Within DFT-r2SCAN, ordered In0.2Ga0.8Sb (#119) (remark: without LO-TO splitting) is found to have a highest zone-center phonon frequency of 223 cm-1.

CoNiP (P4/nmm) was studied in DFT-PBEsol (remark: without LO-TO splitting), where its highest zone-center phonon frequency equals 493 cm-1.

Ag2Cu2InSn (I4mm) (on the lattice of Pd2Cu2InSn) was studied in MACE-MPA-0 (machine-learned potential) (remark: without LO-TO splitting), where its highest zone-center phonon frequency equals 199 cm-1.

Within PET-OMAD-S (machine-learned potential), SrAsH (#11) (+1.6% biaxial strain in the (010) plane, other dimensions held) (remark: without LO-TO splitting) is found to have a highest zone-center phonon frequency of 1889 cm-1.

ZrNi2P2 (#139) was studied in DFT-PBEsol (remark: without LO-TO splitting), where its highest zone-center phonon frequency equals 447 cm-1.

Within PET-OMat-S (machine-learned potential), RhPdZnGa (#99) (remark: without LO-TO splitting) is found to have a highest zone-center phonon frequency of 209 cm-1.

When BS (rhombohedral layered r-BS, R-3m) is measured, the highest zone-centre phonon is 1041 cm⁻¹ (powder, Raman scattering). BS (#42) was studied in vdW-DF3-opt2 (remark: without LO-TO splitting), where its highest zone-center phonon frequency equals 999 cm-1.

In the lab, unstrained SiS2 (bulk chain structure of edge-sharing tetrahedra, Ibam) shows a highest zone-centre phonon of 630 cm⁻¹ (Raman). Within PET-OMat-S (machine-learned potential), HP3-SiS2 (+1% uniaxial strain along [100]) (remark: without LO-TO splitting) is found to have a highest zone-center phonon frequency of 528 cm-1.

Within DFT-HSE06, SrMgAl (P4/nmm) (remark: without LO-TO splitting) is found to have a highest zone-center phonon frequency of 242 cm-1.

MgHf2Au3 (#123) (at 2.5 GPa) was studied in DFT-PBEsol (remark: without LO-TO splitting), where its highest zone-center phonon frequency equals 249 cm-1.

Within DFT-PBEsol, Au2NiIn (#139) (remark: without LO-TO splitting) is found to have a highest zone-center phonon frequency of 176 cm-1.

HfPt2 (#63) was studied in DFT-PBEsol (remark: without LO-TO splitting), where its highest zone-center phonon frequency equals 162 cm-1.

Within DFT-PBEsol, RbAsS2 (#9) (+1% biaxial strain in the (010) plane) (remark: without LO-TO splitting) is found to have a highest zone-center phonon frequency of 426 cm-1.

Within DFT-HSE06, MoPt2-type VPt2 (remark: without LO-TO splitting) is found to have a highest zone-center phonon frequency of 239 cm-1.

VP4 (#15) (-2.4% biaxial strain in the (100) plane) was studied in HISS (remark: without LO-TO splitting), where its highest zone-center phonon frequency equals 549 cm-1.

ordered Cs0.5K0.5InPb (#99) was studied in MACE-MPA-0 (machine-learned potential) (remark: without LO-TO splitting), where its highest zone-center phonon frequency equals 103 cm-1.